Ga4Al2P3As3 (P3m1), -1% uniaxial strain along [11-20] by LDA → reciprocal of the direction-averaged inverse hole effective mass 0.210 m_0
GeTe (P6₃/mmc) by optB86b-vdW (remark: doubtful: the gap is so narrow that the bands may be inverted) → electron effective mass m* 1.19 m_0
TaW₃O₈ (Pmmm), -2.25% biaxial strain parallel to (100), zero out-of-plane strain by PET-OMAD-S (machine-learned potential) → strain energy 25.46 meV/atom, ⟨σ_∥⟩ (tension positive) -17.08 GPa
BaPdF₄ (I4/mcm) by revPBE → cell volume per atom 18.7 Å^3/atom
KScNb2O6 (P4/mmm), at 20 GPa by PBE → calculated bandgap 0.00 eV
La2ZnVO6 (P4/mmm) by PBEsol → net magnetic moment μ 0.08 μB/atom
HgZnTe2 (P3m1), +1% uniaxial strain along [0001] by PBEsol (remark: without LO-TO splitting) → highest-frequency Γ mode without LO–TO splitting 169 cm⁻¹
GaSbSe2Te, sheet, +3% biaxial strain in its plane by PBE (remark: without LO-TO splitting) → highest-frequency Γ mode without LO–TO splitting 195 cm⁻¹
SnO, freestanding sheet by PBEsol → electron affinity χ 2.95 eV
SnCdSSe, sheet, +0.8% biaxial strain in its plane by PET-OMat-S (machine-learned potential) → lowest zone-center optical phonon frequency (negative if imaginary) 64.99 cm⁻¹
Nb₃Ga (Pm3̄m) by PBE → formation enthalpy -0.13 eV per atom
SiC (R3̄m) by PBE+D3 → cell volume per atom 11.0 Å^3/atom [measured: SiC (51-layer polytype, R3m): volume 10.34 Å³/atom (diffraction)]
Bi₂CSe (Cm), lattice fixed to that of Bi₂CTe by PBE → N(E) within ~0.2 eV of E_F 0.156 states/eV per atom, mean Fermi speed 3.609 10⁵ m/s
Co₃NiSi₈ (Pmmm), uniaxial strain ∥ [001]: +2% by GFN1-xTB (tight binding) → strain energy 1.732 meV/atom, uniaxial tensile stress (negative in compression) 2.161 GPa
Ga₂AlN₃ (P6₃mc) by PBEsol → energy per atom referenced to the P3m1-ordered phase with 33% unlike pairs 0.030 meV/atom
NaNbO₃ (R3c) by PBE → electron effective mass m* 1.07 m_0